DFT results

DFT (PBEsol) predicts that ordered KSe0.5S0.5 (P63mc) (biaxial ε∥ = +1.5%, (0001) plane) (remark: doubtful) has a mean electronic relative permittivity of 3.861 and a long-wavelength refractive index (mean over directions) of 1.965.

DFT (r2SCAN) gives the bismuth tantalum oxide BiTaO4 (P-1) a mean electronic relative permittivity of 5.578 and a long-wavelength refractive index (mean over directions) of 2.362.

DFT (r2SCAN) gives Cs3F2I (P-3m1) a static permittivity of 8.0.

PBEsol+DMFT gives the barium manganese oxide Ba3Mn2O5 (Immm) (remark: not the ground state) a calculated band gap of 0.00 eV.

hybrid DFT (HSE06) predicts that FrRuCl2F4 (P-1) (remark: not the ground state) has an energy of formation of -1.83 eV/atom.

SevenNet-0+D3(BJ) (machine-learned potential) predicts that YTeH (P-6m2) has a shear modulus (Hill average) of 46.38 GPa, a Young's modulus (Hill average) of 114.0 GPa, an elastic constant C11 of 122.8 GPa, an elastic constant C12 of 31.92 GPa, an elastic constant C13 of 43.93 GPa and an elastic constant C33 of 150.6 GPa.

DFT (PBEsol) gives AgZnInTe2Se (P1) an energy of formation of -0.32 eV/atom.

PET-MAD-S 1.6 (machine-learned potential) gives WP2 (C2/m) (+3% uniaxial strain along [100], other dimensions held) a lowest optical phonon at the zone centre (negative if imaginary) of 129.1 cm⁻¹.

vdW-DF-C09 predicts that the rubidium lanthanum sulfide RbLaS2 (R3m) has a volume of 30.0 Å³/atom. Experiment gives RbLaS2 (R-3m) a volume of 30.54 Å³/atom (293 K, diffraction).

TASK predicts that Na2SrPbI6 (R3) has a calculated band gap of 4.69 eV.

hybrid DFT (HSE06) predicts that In2B2PSb3 (R3m) has an energy of formation of 0.21 eV/atom.

DFT (LDA) predicts that Zr3S5Se (R3) has an energy of formation of -1.63 eV/atom.